Q: What does r2SCAN+rVV10 give for YBiTe (No. 62)?
A: The theoretical VBM–CBM gap is 0.39 eV.

Task: estimate the DFT-HSE06 result for BaGa2I6 (R3).
Answer: theoretical VBM–CBM gap 3.46 eV

Task: estimate the DFT-HSE06 result for 6H hexagonal perovskite Ba₃SrTa₂O₉.
Answer: theoretical VBM–CBM gap 5.71 eV

Q: What does DFT-HSE06 give for Zn₃SeS₂ (No. 43)?
A: The theoretical VBM–CBM gap is 3.05 eV.

Q: What does DFT-HSE06 give for brannerite-type MgV₂O₆?
A: The theoretical VBM–CBM gap is 4.16 eV.

Task: estimate the DFT-r2SCAN result for InGeCl₃ (No. 161).
Answer: theoretical VBM–CBM gap 3.77 eV

Task: estimate the r2SCAN+rVV10 result for YIrGe (No. 62).
Answer: theoretical VBM–CBM gap 0.00 eV

Task: estimate the DFT-HSE06 result for CaO3 (Aea2).
Answer: theoretical VBM–CBM gap 4.79 eV

Task: estimate the DFT-HSE06 result for Y₂SnTe (No. 123).
Answer: theoretical VBM–CBM gap 0.00 eV

Task: estimate the DFT-r2SCAN result for ScGe₂ (No. 65).
Answer: theoretical VBM–CBM gap 0.00 eV
When ScGe2 (Cmcm) is measured, the band gap is 0 eV (a metal, no gap).

Task: estimate the DFT-r2SCAN result for YMgPd (No. 189).
Answer: theoretical VBM–CBM gap 0.00 eV

Task: estimate the r2SCAN+rVV10 result for KPtAg (No. 74).
Answer: theoretical VBM–CBM gap 0.00 eV

Task: estimate the DFT-HSE06 result for GaAl₂P₃ (No. 9).
Answer: theoretical VBM–CBM gap 2.28 eV

Task: estimate the DFT-HSE06 result for NdZnAsO (No. 129) (remark: 4f levels left out).
Answer: theoretical VBM–CBM gap 1.64 eV
In experiments on it, the band gap is 1.9 eV (optical).

Q: What does G0W0 with spin-orbit coupling give for chalcopyrite BeSiAs₂ (No. 122)?
A: The theoretical VBM–CBM gap is 1.82 eV.

Task: estimate the DFT-r2SCAN result for FeIr4 (I4/m).
Answer: theoretical VBM–CBM gap 0.00 eV